DFT results

AuRb$_{3}$CsCl$_{3}$ in Pm-3m, No. 221 by HSE06 -> theoretical minimum direct band gap 4.27 eV
NaGaS2 in I-42d by vdW-DF3-opt2 -> crystal density 2.87 g/cm^3
Rb$_{2}$GeF$_{6}$ (rubidium hexafluorogermanate) in P-3m1, No. 164 by PBE0 -> cell volume per atom 16.4 Å^3/atom [expt.: volume 15.61 Å³/atom (diffraction)]
Mg$_{3}$Sb$_{2}$ (magnesium antimonide) in P-3m1, No. 164 by HSEsol -> theoretical minimum direct band gap 1.76 eV, crystal density 4.11 g/cm^3 [expt.: density 3.99 g/cm³ (hexagonal, 298 K)]
NiMnOF2 in P-1 by r2SCAN+U -> magnetization M 0.60 Bohr magnetons per atom
ordered Ga$_{0.8}$Al$_{0.2}$N in I-4, No. 82 by r2SCANh -> cell volume per atom 11.1 Å^3/atom
Sr2GaTaO6 in Fm-3m by PBE -> crystal density 6.84 g/cm^3, ΔE vs. competing phases 5 meV/atom, cohesive energy (E$_{coh}$) 6.02 eV per atom
CmTeCl in P4/nmm, No. 129 by r2SCAN+rVV10 -> formation energy from the elements -2.05 eV per atom
CaTiO3 in P63/mmc by HSE06 -> theoretical minimum direct band gap 3.17 eV [expt.: CaTiO3 (orthorhombic perovskite, Pnma): smallest direct gap 3.5 eV (Gamma-Gamma, approximate)]
TiS$_{3}$ (titanium trisulfide) in P2$_{1}$/m, No. 11 by r2SCAN+rVV10 -> magnetization M 0.00 Bohr magnetons per atom
BeCuCs$_{2}$F$_{6}$ in R-3m, No. 166 by r2SCAN -> formation energy from the elements -2.75 eV per atom
SnCo$_{2}$Gd$_{6}$ in Immm, No. 71 by PBE -> theoretical energy band gap 0.00 eV
CoReB in Pnma, No. 62 by r2SCAN -> magnetization M 0.00 Bohr magnetons per atom
FeLi$_{2}$H$_{6}$ in Imm2, No. 44 by HSE06 -> theoretical minimum direct band gap 3.53 eV
Heusler MnRh$_{2}$Si by r2SCAN -> bulk modulus K 229 GPa
Al$_{2}$Se$_{3}$ (aluminum selenide) in Cc, No. 9 by PBE -> magnetization M 0.00 Bohr magnetons per atom
K35F39 in P-1 by r2SCAN+rVV10 -> shear modulus 10 GPa, Young's modulus 26 GPa
Li$_{2}$SiN$_{2}$ in I-42d, No. 122 by r2SCAN -> theoretical minimum direct band gap 4.63 eV
Ba$_{4}$SbSe$_{2}$ in Cmmm, No. 65 by r2SCAN+rVV10 -> crystal density 4.53 g/cm^3, ΔE vs. competing phases 103 meV/atom, cohesive energy (E$_{coh}$) 4.19 eV per atom
CdTlBr$_{3}$ in Pnma, No. 62 by HSEsol -> theoretical minimum direct band gap 3.62 eV, theoretical energy gap including spin-orbit interaction 3.13 eV, crystal density 6.30 g/cm^3, ΔE vs. competing phases -9 meV/atom
IrCuSr$_{2}$O$_{6}$ in I4/m, No. 87 by PBEsol -> maximum local moment m$_{max}$ 0.87 μB, J$_{s}$ 0.00 T, spin polarization ratio at the Fermi energy (absolute value) 0.0 %, energy change from FM to the most stable non-FM ordering -14 meV per magnetic atom
AuKC$_{2}$ in P4/mmm, No. 123 by r2SCAN -> magnetization M 0.00 Bohr magnetons per atom
TlBiS$_{2}$ (thallium bismuth sulfide) in R-3m, No. 166 by HSE06 -> theoretical energy band gap 0.79 eV [expt.: band gap 0.4 eV]
NiSc$_{3}$CaSi$_{5}$ in Pmmn, No. 59 by r2SCAN -> crystal density 3.54 g/cm^3, ΔE vs. competing phases 23 meV/atom, cohesive energy (E$_{coh}$) 4.97 eV per atom, total DOS at the Fermi energy 0.47 per eV per atom
MnBeKF$_{6}$ in C2/c, No. 15 by a study of an altermagnet's splitting in HSE06 (with r2SCAN's k-mesh correction) (remark: from a coarse k-mesh) -> HSE06-calculated average altermagnetic (AM) splitting of opposite-spin bands 0.053 eV
BaHgSe2 in Pmc21 by HSEsol -> cell volume per atom 30.5 Å^3/atom [expt.: volume 30.76 Å³/atom (153 K, diffraction)]
Hf$_{2}$LiN$_{3}$ in Cmcm, No. 63 by r2SCAN -> formation energy from the elements -1.66 eV per atom
MgTl$_{2}$F$_{4}$ in I4/mmm, No. 139 by HSE06 -> theoretical energy band gap 4.69 eV
KErS2 in R-3m by r2SCAN+rVV10 -> cell volume per atom 24.9 Å^3/atom [expt.: volume 25.17 Å³/atom (296 K, diffraction)]
BaLa2CoS5 in I4/mcm by r2SCAN -> crystal density 4.86 g/cm^3, ΔE vs. competing phases -15 meV/atom, cohesive energy (E$_{coh}$) 5.35 eV per atom
Cs3RbO2 in R3m by r2SCAN+rVV10 -> formation energy from the elements -1.16 eV per atom
K2NiF4-type potassium tetrafluoromanganate(II) by r2SCAN+U+rVV10 -> maximum local moment m$_{max}$ 4.20 μB, J$_{s}$ 0.00 T, energy change from FM to the most stable non-FM ordering -27 meV per magnetic atom [expt.: ordered moment 4.5 μB (tetragonal, for Mn, neutron diffraction)]